Simulation summary

C1 Ge5 Pb1 Si4 Sn1 (space group R3, #146), +2.4% biaxial strain parallel to (0001) by DFT (r2SCAN) -> DOS near EF (about ±0.4 eV) 0.115 states/eV per atom, E_strained − E_unstrained 12.12 meV per atom, mean in-plane stress σ∥ (positive = tensile) 3.785 GPa
HfSn3S7Se (space group R3m), -2.4% biaxial strain in the (0001) plane, other dimensions held by hybrid DFT (HSE06) -> calculated Eg 1.4 eV
O6 Pt1 Y2 Zn1 (space group C2/m, #12) by hybrid DFT (HSE06) -> formation energy per atom -2.3 eV/atom
Ir5CuAl4 (space group P4/mmm), -1.5% biaxial strain in the (001) plane, other dimensions held by hybrid DFT (HSE06) -> DOS near EF (about ±0.2 eV) 0.151 states/eV per atom
Mo1 O6 W1 (space group P4mm, #99) by DFT (r2SCAN) -> lattice constant a 5.296 Å, cell length c 4.013 Å, crystal density 5.544 g/cm3, average nearest-neighbor distance 1.811 Å, longest Mo bond length in the first coordination shell 1.893 Å
ZnGeP2 (space group Aem2) by DFT (r2SCAN) -> optical absorption threshold at 10 per micron 2.177 eV, optical reflectance for 589 nm light 36.11 %, real part of the complex refractive index at 589 nm 3.967, extinction coefficient k at 589 nm 0.407, real part of the complex refractive index at 193 nm 1.748, extinction coefficient k at 193 nm 2.641; vs measured: ZnGeP2 (chalcopyrite, I-42d): refractive index 3.1 (mid-infrared)
fcc elemental iron, uniaxial strain ε = -1.5% along [110] by MS-B86bl -> volume 12 A^3/atom; vs measured: unstrained Fe (Fm-3m): volume 11.58 Å³/atom (diffraction)
Ag1 Pd5 (space group C2/m, #12) by DFT (r2SCAN) -> shortest center-to-vertex distance in the Pd coordination polyhedron 2.760 Å, longest Pd bond length in the first coordination shell 2.814 Å
Ni3C (space group P6322), +0.75% biaxial strain in the (10-10) plane by hybrid DFT (HSE06) -> calculated Eg 0.0 eV
Nb1 Se6 Sn2 (space group C2/m, #12), at 1 gigapascals by HSE06+D3(BJ) -> DOS near EF (about ±0.2 eV) 0.117 states/eV per atom
Au1 Cu1 Sn1 (space group R-3m, #166) by DFT (r2SCAN) -> volume 19 A^3/atom
Al1 Ga1 In6 P8 (space group Amm2, #38) by DFT (r2SCAN) -> crystal density 4.421 g/cm3, average nearest-neighbor distance 2.444 Å, lattice constant a 8.197 Å, b lattice parameter 8.192 Å, cell length c 11.56 Å, avg. NN distance at the P site (4 neighbors) 2.509 Å
BAl4N2P3 (space group I-4m2) by DFT (r2SCAN) -> DOS near EF (about ±0.2 eV) 0.069 states/eV per atom
Al2 As7 B3 Ga2 (space group R3m, #160) by MACE-MPA-0 (machine-learned potential) -> formation energy per atom 0.0 eV/atom
In2AlPAs2 (space group Pm) by DFT (LDA) (remark: doubtful: the gap is so narrow that the bands may be inverted) -> CBM effective mass 0.03 m₀
Co1 Ni3 Ti4 (space group Cm, #8), Cm atomic arrangement with 50% mixed pairs by PET-OMat-S (machine-learned potential) -> volume 14 A^3/atom